Computed values

| Compound | Symmetry | Case | expt. | Functional | Remark | Result |
|---|---|---|---|---|---|---|
| Sb2SSe2 | R3m | - | - | r2SCAN+D3(BJ) | - | hole effective mass (harmonic mean over directions) 0.699 m_0 |
| BaYCu2Pb2 | P-3m1 | - | - | HSE06 | doubtful: it includes the strain energy of another functional's geometry | ΔHf -0.50 eV atom⁻¹ |
| Pb2TeSe | P4/mmm | in the Ba2TeSe lattice | unstrained PbSe0.5Te0.5 (alloy, Fm-3m): band gap = 0.3 eV (300 K, optical gap) | HSE06 | - | calculated bandgap energy 0.00 eV |
| Zr6Co4AgAu | I4/mmm | - | - | r2SCAN | - | length of lattice vector a 4.466 Å; c-axis lattice parameter 20.66 Å; crystal density 8.770 g/cc; ⟨dNN⟩ 2.753 Å; minimum distance from Zr to its nearest neighbors 2.689 Å; d_max from Zr to its first coordination shell 3.158 Å |
| HfPd2In | P4/mmm | - | - | MS-PBEl | - | DOS within ~0.2 eV of EF 0.478 states/eV per atom; mean carrier speed at the Fermi energy 4.350 10⁵ m/s |
| Sr5LaN4 | C2/m | -0.5% biaxial strain in the (100) plane | - | PBEsol | doubtful: the average over energy may be far from the value at the Fermi level itself, and can even change the other way | DOS within ~0.2 eV of EF 0.324 states/eV per atom |
| Pd3Bi2Se2 | C2/m | uniaxial [001] strain of -1.5% | - | PET-MAD-S 1.6 (machine-learned potential) | - | mean atomic volume 22.3 Å³/atom |
| FePd3Au | Cmcm | in the FePd3Cu lattice | - | r2SCAN | - | ⟨dNN⟩ 2.634 Å; average distance from the Au site to its 12 nearest neighbors 2.691 Å |
| Ag3Cu3Sn2 | R3m | at 3 GPa | - | PET-OMat-S (machine-learned potential) | - | mean atomic volume 16.5 Å³/atom |
| TiV3Cr8 | P-4m2 | - | - | r2SCAN | - | length of lattice vector a 4.730 Å; c-axis lattice parameter 6.688 Å; crystal density 6.844 g/cc; ⟨dNN⟩ 2.488 Å |
| Sc4CdCu2Zn | R-3m | biaxially strained by +0.75% in the (0001) plane | - | r2SCAN+D3(BJ)-ATM | - | DOS within ~0.2 eV of EF 0.711 states/eV per atom; ΔE vs. the undeformed cell 1.221 meV per atom; average in-plane stress (σxx + σyy)/2 (tensile > 0) 1.389 GPa |
| K2SBr3F3 | Fmm2 | - | - | SevenNet-0 (machine-learned potential) | doubtful: it relaxed to a cell whose proportions differ from the given one's by over 8%; without LO-TO splitting | highest-frequency Γ mode without LO–TO splitting 509 cm^-1 |